Calculated properties

formula  symmetry  case  functional  remark  volume [Å³/atom]  measured
CaRhAl  P-62m  -  HSE06 hybrid DFT  -  19.0  -
ordered In0.2Ga0.4Al0.4As  I-4m2  -  MS-B86bl  -  24.4  -
Sr2FeO2F2  I4/mmm  [110] axis strained uniaxially by -1.2%  r2SCAN meta-GGA  -  14.6  -
CuNiGe4  R-3m  -  AM05  -  16.0  -
Mn6Mo2W  Fmmm  -  r2SCAN meta-GGA  doubtful  14.4  -
WPt2  Immm  biaxially strained by +3% in the (001) plane  HSE06 hybrid DFT  -  15.7  -
CsLuSe2  P-3m1  -  r2SCAN meta-GGA  -  31.6  -
ordered Ta0.5Nb0.5W0.5Mo0.5  I4/mmm  -  HSE12s  -  16.5  -
CuHf2As3  P-4m2  -  PET-OMat-S (machine-learned potential)  -  18.3  -
ordered Hf0.5Zr1.5Pd  P4mm  -  GGA-PBEsol  -  19.3  -
Sr2Ca2Zn2P2BiSb  Cm  -  GGA-PBEsol  -  25.9  -
Ba2Ga2O5  Imma  -  GGA-PBEsol  -  14.2  -
TaPd3  Fmmm  -  PET-OMat-S (machine-learned potential)  -  15.6  TaPd3 (I4/mmm): volume 15.01 Å³/atom (diffraction)
LaInSe2  Pmn2_1  -  HSE06 hybrid DFT  -  26.9  -
TiCu2  P6/mmm  -  r2SCAN meta-GGA  -  13.0  -
Ta2WAl  Fm-3m  -  PET-OMAD-S (machine-learned potential)  -  16.5  -
Ga4AlN4As  I-4m2  under 5 GPa  r2SCAN meta-GGA  -  12.6  -
CdZn2O3  P3m1  -  GGA-PBEsol  -  13.1  -
NbMoSi2C4  P3m1  under 4 GPa  HSE06 hybrid DFT  -  11.6  -
ordered Zr0.5Ti0.5Te2  P2/m  -  DFT-LDA  -  27.0  -
Ca2BiI  R-3m  -  r2SCAN meta-GGA  -  36.0  -
NbSiP  P4/nmm  -  HSE06 hybrid DFT  -  14.9  -
ordered In0.5Al0.5P0.25Sb0.75  Pmm2  -  MACE-MPA-0 (machine-learned potential)  -  30.1  -
RbCaSbCl6  P312  -  DFT-LDA  doubtful: it relaxed to a cell whose proportions differ from the given one's by over 8%  29.8  -